{"compound": "(NH4)8(TeBr6)3(TeIBr5)", "space_group": "P4mm", "method": "HSE06+D3", "atomic volume [Å^3/atom]": 17.6}
{"compound": "Ti35Sn", "space_group": "P-6m2", "method": "r²SCAN", "atomic volume [Å^3/atom]": 17.4}
{"compound": "AgZn2AlSe4", "space_group": "I-42m", "method": "r²SCAN+rVV10", "atomic volume [Å^3/atom]": 23.3}
{"compound": "PrPdIn", "space_group": "P-62m", "method": "r²SCAN", "atomic volume [Å^3/atom]": 23.6}
{"compound": "ScCd3", "space_group": "P6_3/mmc", "expt.": "volume = 21.05 Å³/atom (diffraction)", "method": "r²SCAN", "atomic volume [Å^3/atom]": 21.1}
{"compound": "Ta4GeB", "space_group": "P4/nbm", "method": "r²SCAN", "atomic volume [Å^3/atom]": 15.2}
{"compound": "Pd2Au", "space_group": "C2/c", "method": "r²SCAN", "atomic volume [Å^3/atom]": 15.8}
{"compound": "CaPtF6", "space_group": "R-3", "expt.": "volume = 14.64 Å³/atom (diffraction)", "method": "r²SCAN+rVV10", "atomic volume [Å^3/atom]": 13.9}
{"compound": "MnAl3", "space_group": "Pnma", "system": "non-spin-polarized", "method": "r²SCAN", "atomic volume [Å^3/atom]": 14.5}
{"compound": "KCuTe2", "space_group": "P2_1/c", "method": "r²SCAN", "atomic volume [Å^3/atom]": 33.1}
{"compound": "HoZrN2", "space_group": "R-3m", "method": "r²SCAN", "atomic volume [Å^3/atom]": 13.0}
{"compound": "YPtBi", "space_group": "F-43m", "method": "r²SCAN+rVV10", "atomic volume [Å^3/atom]": 24.8}